Calculated properties

| Crystal | Space group | Case | experimental value | Method | Result |
|---|---|---|---|---|---|
| cubic Pt2 Pu1 | Fd-3m | - | - | rev-vdW-DF2 | mean density of states in a window of roughly ±0.2 eV centred on E_F 2.612 states/eV per atom; spin polarisation near the Fermi level 86.03 %; maximum site-projected spin moment 5.122 μ_B |
| monoclinic Mo1 S2 Se2 Sn1 | Pm | at a pressure of 4 GPa | - | hybrid DFT (HSE06) | mean density of states in a window of roughly ±0.2 eV centred on E_F 0.204 states/eV per atom |
| orthorhombic Ge2 U1 | Cmmm | ε_biax = +4.5% in the (100) plane, all other strains zero | unstrained Ge2 U1 (orthorhombic, Cmmm): ordered moment 1.4 μB (for U, quoted from earlier experiment) | hybrid DFT (HSE06) | mean density of states in a window of roughly ±0.2 eV centred on E_F 0.439 states/eV per atom; spin polarisation near the Fermi level 6.80 %; maximum site-projected spin moment 1.851 μ_B |
| V4GaPb | P4/mmm | - | - | DFT (r2SCAN) | mean density of states in a window of roughly ±0.2 eV centred on E_F 0.591 states/eV per atom |
| trigonal Hf1 Nb1 Pt1 S6 | P3m1 | uniaxial strain ε = +1% along [11-20] | - | r²SCAN+D3(BJ) | mean density of states in a window of roughly ±0.2 eV centred on E_F 0.263 states/eV per atom; ΔE vs. the undeformed cell 0.908 meV/atom; axial stress under uniaxial loading (tensile positive) 1.512 GPa |
| hexagonal Cu1 Hf1 Si1 | P6_3/mmc | - | - | r²SCAN-L | mean density of states in a window of roughly ±0.2 eV centred on E_F 0.361 states/eV per atom |
| tetragonal Al5 Ir3 Pt2 | P4/mmm | ε_biax = +2% in the (001) plane, all other strains zero | - | OFR2 | mean density of states in a window of roughly ±0.2 eV centred on E_F 0.258 states/eV per atom; ΔE vs. the undeformed cell 16.40 meV/atom; mean in-plane stress (negative in compression) 9.222 GPa |
| Sc4AgNi2Cd | R-3m | on the lattice of Sc4AgNi2Zn | - | DFT (PBEsol) | mean density of states in a window of roughly ±0.2 eV centred on E_F 0.728 states/eV per atom; G_VRH 34.15 GPa; E_Hill 93.66 GPa; stiffness matrix element C11 170.5 GPa; stiffness matrix element C12 100.1 GPa; stiffness matrix element C13 94.24 GPa |